DFT results

| Formula | Space group | Case | experiment | Theory | Remark | Result |
|---|---|---|---|---|---|---|
| Mg6As | P-1 | - | - | r²SCAN | - | ΔH_f -0.22 eV per atom |
| monoclinic TiFe2BaO6 | Cm, No. 8 | - | - | r²SCAN+U | - | D_calc 5.48 g cm⁻³; E_compound − E_competing phases 31 meV per atom |
| Th2AsON | P3m1 | (11-22) surface | - | r²SCAN+rVV10 | - | γ_surf 1.52 J/m2 |
| monoclinic SiAs4O12 | P2_1/c, No. 14 | - | - | r²SCAN | - | calculated E_g (direct) 2.37 eV |
| hexagonal Nb2TaC3 | P6_3/mmc, No. 194 | - | - | r²SCAN | - | B_0 318 GPa |
| β-Cu2BaS2 | - | - | Cu2BaS2 (Pnma): volume = 19.67 Å³/atom (diffraction) | r²SCAN | - | mean atomic volume 19.1 Å³/atom |
| Sr3SnOS4 | R3c | - | - | r²SCAN | - | mean atomic volume 24.3 Å³/atom |
| V4Pd3Cu | C222 | double counting: fixed, bands: pbesol, kelvin: 600 | - | PBEsol+DMFT at 600 K with a fixed double counting | - | proportion of states on the magnetic ions at the poorer edge of the DMFT band gap, defined as 0 if the gap is absent or set by a broad band 0.00 % |
| Ag2Cu2O3 | I41/amd | - | - | r²SCAN+U | - | altermagnetic (AM) stabilisation energy ΔE = min(E_non-AM) − min(E_AM) -11.8 meV per magnetic atom |
| Al6Ge | P21/m | - | - | r²SCAN | - | mean atomic volume 17.1 Å³/atom |
| Te2Se2O3 | P21 | - | - | r²SCAN+rVV10 | - | calculated E_g (direct) 1.37 eV |
| KBaSbO4 | P4/nmm | - | - | r²SCAN+rVV10 | - | mean atomic volume 15.7 Å³/atom |
| cubic double perovskite MoCaBa2O6 | - | - | - | r²SCAN | - | D_calc 5.70 g cm⁻³; E_compound − E_competing phases -46 meV per atom; cohesive energy 5.83 eV per atom |
| GeRuO3 | P21/c | - | - | r²SCAN | - | D_calc 7.27 g cm⁻³; E_compound − E_competing phases 75 meV per atom; cohesive energy 5.11 eV per atom; DOS(E_F) 0.14 per eV per atom |
| monoclinic Bi2Ba2OSe4 | P2_1/m, No. 11 | - | - | r²SCAN | - | D_calc 5.98 g cm⁻³; E_compound − E_competing phases 15 meV per atom; cohesive energy 3.90 eV per atom |
| orthorhombic PaBC | Cmcm, No. 63 | - | - | r²SCAN | - | shear modulus 145 GPa; Young's modulus (Y) 357 GPa |
| trigonal Sn3Zn11Ge4Sb2Te10 | P3m1, No. 156 | - | - | r²SCAN+rVV10 | - | mean atomic volume 28.3 Å³/atom |
| orthorhombic RhLaB | Pbam, No. 55 | - | - | r²SCAN | - | ΔH_f -0.55 eV per atom |
| BaSc2Sn3 | P6/mmm | - | - | PET-MAD, harmonic, on a structure that the potential relaxed and DFT didn't | - | lowest Γ-point optical phonon frequency from a machine-learned potential (negative if imaginary) 44 cm^-1; MLIP highest zone-center phonon frequency without the non-analytical correction 266 cm^-1; lowest cell-doubling zone-boundary phonon frequency (MLIP, imaginary modes shown as negative) 30 cm^-1; largest imaginary phonon frequency from a machine-learning potential (given as negative, 0 if none) 0 cm^-1; maximum phonon frequency (machine-learning potential) 267 cm^-1; average phonon frequency from a machine-learning interatomic potential 125 cm^-1 |
| monoclinic Sc2Ge2TeF13 | P2_1/c, No. 14 | - | - | r²SCAN+rVV10 | - | shear modulus 35 GPa; Young's modulus (Y) 87 GPa |
| monoclinic V3CsSe3 | P2_1/m, No. 11 | - | - | r²SCAN+rVV10 | - | D_calc 5.04 g cm⁻³; E_compound − E_competing phases 8 meV per atom; cohesive energy 4.42 eV per atom; DOS(E_F) 0.24 per eV per atom |
| triclinic Y2Ca2O5 | P-1, No. 2 | - | - | r²SCAN | - | ΔH_f -3.47 eV per atom |
| BaAgBi | P63/mmc | - | - | r²SCAN+rVV10 | - | net magnetic moment μ 0.00 μB/atom |
| tetragonal chromium(II,III) oxide | I4_1/amd, No. 141 | - | - | r²SCANh | - | calculated E_g (direct) 2.31 eV; D_calc 5.07 g cm⁻³; E_compound − E_competing phases 69 meV per atom |
| orthorhombic cobalt(II) bromide(120) | Pna2_1, No. 33 | - | - | r²SCAN+rVV10 | may be polar | γ_surf 0.38 J/m2 |
| triclinic GaLaTe3 | P-1, No. 2 | - | GaLaTe3 (hexagonal): density = 6.41 g/cm³ (X-ray density) | r²SCAN+rVV10 | - | D_calc 6.21 g cm⁻³; cohesive energy 4.03 eV per atom; DOS(E_F) 0.049 per eV per atom |
| MnInF3 | P213 | - | - | r²SCANh | - | net magnetic moment μ 0.00 μB/atom |
| hexagonal CrCo2Ge | P6_3/mmc, No. 194 | double counting: fixed, bands: pbesol, kelvin: 600 | - | PBEsol+DMFT at 600 K with a fixed double counting | - | proportion of states on the magnetic ions at the poorer edge of the DMFT band gap, defined as 0 if the gap is absent or set by a broad band 0.00 % |
| Sr2Al2SiO7 | P21 | (101) surface | - | r²SCAN | - | γ_surf 1.21 J/m2 |
| MoP2 | Pnnm | - | - | r²SCAN+rVV10 | - | ΔH_f -0.24 eV per atom |
| distorted-rutile niobium dioxide | I4_1/a, No. 88 | - | band gap = 0.88 eV | r²SCANh | - | calculated electronic band gap 1.38 eV |
| orthorhombic CrMn3NaTe5 | Ama2, No. 40 | - | - | r²SCAN | - | B_0 49 GPa |